Formula & Space group & Case & Method & Volume [Å³/atom] & measured \\
\hline
Ta2W4Mo & R-3m & +1.2% uniaxial strain along [0001] & PET-OMat-S (machine-learned potential) & 16.7 & - \\
rock-salt YAs & Fm-3m & - & MACE-MPA-0 (machine-learned potential) & 24.9 & volume = 24.21 Å³/atom (diffraction) \\
Ge3Mg4Se5Te2 & R3m & -2% biaxial strain in the (0001) plane & MACE-MPA-0 (machine-learned potential) & 22.9 & - \\
rock-salt zinc(II) oxide & - & +1.5% uniaxial strain along [001] & HSE06 & 9.8 & unstrained ZnO (P63mc): volume = 11.90 Å³/atom (293 K, diffraction) \\